DFT results

SiGe (P-3m1, no. 164) was studied in BLYP (remark: without LO-TO splitting), where its highest optical phonon frequency at Γ equals 448 cm^-1. When Si0.5Ge0.5 (diamond-type random alloy, Fd-3m) is measured, the highest zone-centre phonon is 490 cm⁻¹ (film, 300 K, Raman scattering).
NiAs-type MoN (P63/mmc) (at 10 GPa) was studied in GGA-PBE, where its lattice parameter a equals 2.830 Å, its cell parameter along the c axis equals 5.656 Å, its density equals 9.308 g/cm3, its average nearest-neighbour interatomic distance equals 2.161 Å and its shortest Mo nearest-neighbor distance equals 2.161 Å. In the lab, MoN (hexagonal) at ambient pressure shows a density of 9.18 g/cm³ (theoretical (full) density).